formula, space group, case, method, result, lab value
Lu₈Fe₂InGa₅, I4/mmm, -, r2SCAN+rVV10, DOS near E_F (about ±0.4 eV) 0.393 states/eV per atom, -
SrVSb2, R-3m, on the lattice of SrZrSb2, PBEsol, DOS near E_F (about ±0.2 eV) 1.009 states/eV per atom; mean Fermi speed 2.120 10⁵ m/s; spin polarization near the Fermi level 69.88 %; maximum atom-resolved spin moment 1.626 μ_B, -
V₆CrGe, Pm3̄, -, MS1, DOS near E_F (about ±0.2 eV) 0.793 states/eV per atom, -
Au₆In₅Bi, R32, +4.5% uniaxial deformation along [11̄00], r2SCAN, average strain perpendicular to the loading direction -1.767 %, -
CsUTiTe5, Pmma, +0.8% biaxial strain in the (001) plane, SevenNet-l3i5 (machine-learned potential), cell volume per atom 36 A^3/atom, -
Hf₄Ru₅Li, P4/mmm, -, MACE-MPA-0 (machine-learned potential), elastic constant C44 60.40 GPa; ν_VRH 0.285; longitudinal wave velocity of the polycrystalline aggregate 4.601 km s⁻¹; polycrystalline shear wave velocity 2.523 km s⁻¹; Debye temperature from elastic constants 330.6 K, -
Li2ZnTi3O8, P213, +1.6% biaxial strain in the (001) plane, PBEsol, strain energy 2.773 meV/atom; mean biaxial stress (tension positive) 2.654 GPa, -
CsSr₂BiO₅, Immm, with the lattice vectors of RbSr₂BiO₅, HSE06, electron effective mass 0.53 m_e, -
TaMn2Ga, P4/mmm, +3.6% biaxial strain in the (001) plane, rMS-RPBEl, DOS near E_F (about ±0.2 eV) 0.557 states/eV per atom; mean Fermi speed 2.522 10⁵ m/s; spin polarization near the Fermi level -93.81 %; maximum atom-resolved spin moment 1.215 μ_B; strain energy 14.74 meV/atom; mean biaxial stress (tension positive) 5.860 GPa, -
CaPd₃Si₂, P6/mmm, -, SevenNet-l3i5 (machine-learned potential), lowest q = 0 optical phonon frequency ν_opt (minus sign if imaginary) 43.59 1/cm, -
MoRh₃Pt₄, I4/mmm, -, PET-OMat-S (machine-learned potential), compression modulus 244 GPa, -
Ag₂ZnSi₂, C2/m, -, HSE06, lowest q = 0 optical phonon frequency ν_opt (minus sign if imaginary) 47.80 1/cm, -
Ti₃Ru₄Ni₂Al₃, P3̄m1, "33% unlike-species pairs, P3̄m1 ordering", PBEsol+SOC, DOS near E_F (about ±0.4 eV) 0.447 states/eV per atom; maximum atom-resolved spin moment 0.173 μ_B; magnitude of the largest atomic orbital magnetic moment 0.008 μ_B, -
K₃BiAs₆Se₁₂, P3̄, "+2% strain along the [11̄00] axis, no transverse cell relaxation", r2SCAN, theoretical lowest direct band-gap energy E_dir 1.720 eV, -
Pb₃STeSe, C2/m, under biaxial strain of +1.2% in the (100) plane, HSE06, theoretical lowest direct band-gap energy E_dir 0.900 eV; strain energy 1.740 meV/atom; mean biaxial stress (tension positive) 0.758 GPa, -
Au₃SO₄F, P4̄3m, -, PBEsol, theoretical electronic band gap 0.0 eV, -
Mg₄HgPbSe₄Te₂, Cm, under biaxial strain of +1.5% in the (010) plane, rSCAN, directional harmonic mean hole mass ⟨1/m_h*⟩⁻¹ 0.873 m_e, -
BaLaO₆I, P312, -, TASK, theoretical lowest direct band-gap energy E_dir 3.619 eV, -
ThSnTe₃, P2₁/m, -, DD-RSH-CAM, theoretical electronic band gap 1.0 eV, -
NaCl, -, under biaxial strain of +1.5% in the (110) plane, PBEsol, cell volume per atom 23 A^3/atom, unstrained NaCl (Fm-3m): volume = 22.19 Å³/atom (diffraction)
BaLuAgS₃, Cmcm, -, r2SCAN, a-axis lattice constant 4.080 angstrom; unit-cell parameter b 13.69 angstrom; c 10.22 angstrom; mass per unit volume 6.007 g/cm3; mean nearest-neighbour distance 2.638 angstrom; minimum first-shell coordination distance d_min of Ag 2.481 angstrom, -
La₈P₄Se₂S, C2/m, -0.8% uniaxial deformation along [010], r2SCAN, theoretical electronic band gap 0.0 eV, -
Mn₃Ir, P6₃/mmc, -, r2SCAN+rVV10, cell volume per atom 11 A^3/atom, -
W₃MoS₈, Imm2, under biaxial strain of -1% in the (010) plane, rev-vdW-DF2, theoretical electronic band gap 0.9 eV, "Mo0.25W0.75S2 (alloy, P63/mmc): band gap = 2.27 eV (1 layer, 300 K, scanning tunnelling spectroscopy)"